Computed values

formula  space group  system  measured  functional  remark  maximum zone-center phonon frequency (no LO-TO splitting) [1/cm]
RuCuAl2  P4/mmm, #123  -  -  PET-OMat-S (machine-learned potential)  without LO-TO splitting  413
ordered Ge0.25Si0.75  P-6m2, #187  -  Ge0.25Si0.75 (diamond-type random alloy, Fd-3m): highest zone-centre phonon 502 cm⁻¹ (film, 300 K, Raman scattering)  GFN1-xTB (tight binding)  without LO-TO splitting  442
YNbO4  Cmmm, #65  at 4.5 GPa  YNbO4 (M fergusonite (monoclinic), C2/c) at ambient pressure: highest zone-centre phonon 815 cm⁻¹ (powder, Raman-active modes only, Raman spectroscopy)  PBEsol  without LO-TO splitting  809
Ta2WN3  P3, #143  -  -  MACE-MPA-0 (machine-learned potential)  without LO-TO splitting  479
ordered Nb0.5Ta0.5W  P4mm, #99  -  -  PET-OMat-S (machine-learned potential)  without LO-TO splitting  230
Tl4C3  R-3m, #166  -  -  PET-MAD-S 1.6 (machine-learned potential)  without LO-TO splitting  460
rock-salt ZrN  -  -  -  r²SCAN  without LO-TO splitting  488
ordered W0.5Mo0.5O3  P4mm, #99  at 3 GPa  -  PBEsol  without LO-TO splitting  1030